LDA gives cubic perovskite RbGeI3 (under an applied pressure of 1 GPa) a volume per atom of 37 Å³ per atom. Measurements on RbGeI3 (Pm-3m) at ambient pressure find a volume of 43.07 Å³/atom (diffraction). PBE gives fluorite-type LaH2 a lowest zone-center optical phonon frequency (negative if imaginary) of 785.6 1/cm. SevenNet-0 (machine-learned potential) gives CoCuAl in P3m1 a lowest zone-center optical phonon frequency (negative if imaginary) of 111.2 1/cm. MACE-MPA-0+D3(BJ) (machine-learned potential) predicts that SnSSe in No. 11 ((100) biaxial strain, ε_∥ = +1.6%, ε_⊥ = 0) has an E_strain of 5.394 meV atom⁻¹ and a mean biaxial stress (tension positive) of 2.160 GPa. PET-OMat-S (machine-learned potential) predicts that BaPd2Bi2 in P4/mmm has a volume per atom of 28 Å³ per atom. PBE predicts that Mg2SnGeO6 in No. 146 has a Debye temperature Θ_D from the average sound velocity of 640.5 K. PBE predicts that W4Nb in I4/mmm has a volume per atom of 16 Å³ per atom. LAK predicts that a freestanding sheet of C (in-plane uniaxial ε = +2%, ⊥ shortest lattice translation) has a lowest zone-center optical phonon frequency (negative if imaginary) of 881.9 1/cm. PBEsol gives LiCrPBr in No. 156 an a of 3.519 angstrom, a cell length c of 6.475 angstrom, a density of 4.059 g/cm^3, an average distance from each atom to its closest neighbor of 2.506 angstrom, a smallest first-neighbour distance of lithium of 2.596 angstrom and a maximum distance from Li to its first-shell neighbors of 2.803 angstrom. PBEsol predicts that the tantalum niobium zirconium silicide TaNbZr2Si4 in No. 47 (under an applied pressure of 2.5 GPa) has a density of states within about 0.2 eV of the Fermi energy of 0.472 states/eV per atom. PBE+D3(BJ) predicts that InNbS4 in P-6m2 has a volume per atom of 20 Å³ per atom. HSE03 predicts that HgSnS2 in P-6m2 has a calculated E_g of 0.5 eV.